Calculated properties

C6H4BrNO in P21/c, at 6 GPa by MACE-MPA-0+D3(BJ) (machine-learned potential) -> mean atomic volume 10.3 Å3/atom; vs expt.: C6H4BrNO (P21/c) at ambient pressure: volume 12.52 Å³/atom (290 K, diffraction)
In3Al2As5 in R3m, on the lattice of In3Al2Sb5 by PBEsol -> reflectance at 589 nm 41.23 %, index of refraction n for 589 nm light 3.289, optical constant k at λ = 589 nm 1.997, index of refraction n for 193 nm light 0.826, optical constant k at λ = 193 nm 1.978
Fe5AlSi4 in P4/mmm by PBEsol+SOC -> average DOS within approximately ±0.2 eV of the Fermi level 0.348 states/eV per atom
Bi2MnSr in #119, under 6 GPa by rVV10 -> magnetization M 0.00 μB per atom
NiRu3 in #25, ε_biax = +0.75% in the (001) plane by r2SCAN -> mean atomic volume 13.0 Å3/atom
GaAl4N4As in #119, -1.5% [001] uniaxial strain by PET-MAD-S 1.6 (machine-learned potential) -> E_strained − E_unstrained 1.305 meV atom⁻¹, uniaxial stress σ (positive in tension) -2.205 GPa
C10H14O4Pt in #2, ε_biax = -1.6% in the (001) plane by r2SCAN+D3(BJ) -> effective mass of electrons 2.38 mₑ
GaAuZn2Se4 in #38 by MS1 -> heat of formation -0.42 eV/atom